{"compound": "AgCd2AlS4", "space_group": "I-42m, #121", "method": "AM05", "atomic volume [Å^3/atom]": 22.9}
{"compound": "HgP2", "space_group": "Pna21", "method": "LDA", "atomic volume [Å^3/atom]": 22.0}
{"compound": "OsO4 (osmium(VIII) oxide)", "space_group": "I-42m, #121", "method": "LDA", "atomic volume [Å^3/atom]": 14.2, "observed": "OsO4 (C2): volume = 16.43 Å³/atom (diffraction)"}
{"compound": "wurtzite ZnTe", "space_group": "P63mc", "system": "+0.75% uniaxial strain along [11-20]", "method": "r²SCAN", "atomic volume [Å^3/atom]": 28.7, "observed": "unstrained ZnTe (P63mc): volume = 27.59 Å³/atom (diffraction)"}
{"compound": "BaSrHf3S8", "space_group": "Cm", "method": "GGA-PBEsol", "atomic volume [Å^3/atom]": 25.6}
{"compound": "MgGeP2 (magnesium germanium diphosphide)", "space_group": "I-42d, #122", "system": "+1% biaxial strain parallel to (100)", "method": "GGA-PBEsol", "atomic volume [Å^3/atom]": 22.1}
{"compound": "MgZrIrCo", "space_group": "F-43m, #216", "system": "-1.5% biaxial strain parallel to (110)", "method": "MACE-MPA-0 (machine-learned potential)", "atomic volume [Å^3/atom]": 15.7}
{"compound": "Si2SSe3", "space_group": "Cm, #8", "method": "vdW-DF2", "atomic volume [Å^3/atom]": 30.1}
{"compound": "Sc2LaAl9", "space_group": "R-3m", "method": "r²SCAN", "atomic volume [Å^3/atom]": 18.8}
{"compound": "YZn3N3", "space_group": "P63/mmc, #194", "method": "GGA-PBEsol", "atomic volume [Å^3/atom]": 12.1}
{"compound": "Ni2CuAl3", "space_group": "Cmmm, #65", "method": "PET-OMat-S (machine-learned potential)", "atomic volume [Å^3/atom]": 12.4}
{"compound": "RuCoAl", "space_group": "Cmcm, #63", "system": "+0.8% biaxial strain parallel to (001)", "method": "GGA-PBEsol", "atomic volume [Å^3/atom]": 12.7}
{"compound": "γ-trisilicon tetranitride", "space_group": "Fd-3m, #227", "system": "uniaxial strain ∥ [111]: +3%", "method": "r²SCAN", "atomic volume [Å^3/atom]": 8.5, "observed": "unstrained Si3N4 (P63/m): volume = 10.39 Å³/atom (200 K, diffraction)"}
{"compound": "CaLaAsTe", "space_group": "R3m, #160", "method": "PET-OMAD-S (machine-learned potential)", "atomic volume [Å^3/atom]": 30.2}
{"compound": "Mg2La3Sn", "space_group": "Cmmm, #65", "method": "optB88-vdW", "atomic volume [Å^3/atom]": 30.7}
{"compound": "InGa5NPAs4", "space_group": "Pmm2, #25", "method": "MACE-MPA-0 (machine-learned potential)", "atomic volume [Å^3/atom]": 21.7}
{"compound": "Ag2HgGeSe3Te", "space_group": "Cm", "system": "at 2 GPa", "method": "HSE12", "atomic volume [Å^3/atom]": 26.8}
{"compound": "In4Al2AsSb5", "space_group": "P3m1, #156", "system": "-1% biaxial strain parallel to (0001)", "method": "HSE06", "atomic volume [Å^3/atom]": 31.5}
{"compound": "LaZnSi", "space_group": "P-6m2, #187", "system": "+3% biaxial strain parallel to (0001)", "method": "GGA-PBEsol", "atomic volume [Å^3/atom]": 22.6}
{"compound": "Ba2Mn3As2O2", "space_group": "I-4m2, #119", "method": "GGA-PBEsol", "atomic volume [Å^3/atom]": 18.1}
{"compound": "TaPd2", "space_group": "Immm, #71", "system": "uniaxial strain ∥ [001]: -2.25%", "method": "GGA-PBEsol", "atomic volume [Å^3/atom]": 15.1, "observed": "unstrained TaPd2 (Immm): volume = 15.36 Å³/atom (diffraction)"}
{"compound": "Si4C3Ge", "space_group": "P-43m, #215", "system": "P = 16 GPa", "method": "MS2", "atomic volume [Å^3/atom]": 11.7}
{"compound": "K2PbZrTe4", "space_group": "P2/m, #10", "method": "SevenNet-0 (machine-learned potential)", "atomic volume [Å^3/atom]": 36.2}
{"compound": "SrZn2AgGa", "space_group": "I4mm", "method": "GGA-PBEsol", "atomic volume [Å^3/atom]": 20.4}
{"compound": "LaYSc2Au4In4", "space_group": "C2/m, #12", "method": "r²SCAN", "atomic volume [Å^3/atom]": 22.7}
{"compound": "GeSi3", "space_group": "P2/m, #10", "system": "-1.5% biaxial strain parallel to (010)", "method": "Tersoff (force field)", "atomic volume [Å^3/atom]": 20.2}
{"compound": "Sc2Pt2Zn", "space_group": "C2/m, #12", "method": "GGA-PBEsol", "atomic volume [Å^3/atom]": 17.7}
{"compound": "titania-B", "method": "BEEF-vdW", "atomic volume [Å^3/atom]": 12.3, "observed": "TiO2 (P42/mnm): volume = 10.39 Å³/atom (300 K, diffraction)"}
{"compound": "Ti2Ir", "space_group": "I4/mcm, #140", "method": "GAM", "atomic volume [Å^3/atom]": 16.7}
{"compound": "Sc3InYN5", "space_group": "R3m, #160", "method": "PET-OMAD-S (machine-learned potential)", "atomic volume [Å^3/atom]": 12.0}
{"compound": "Au4Sn2Se3STe2", "space_group": "P1, #1", "method": "GGA-PBEsol", "atomic volume [Å^3/atom]": 26.8}
{"compound": "Li2AuSi", "space_group": "F-43m", "method": "CHGNet 0.3.0 (machine-learned potential)", "atomic volume [Å^3/atom]": 14.3}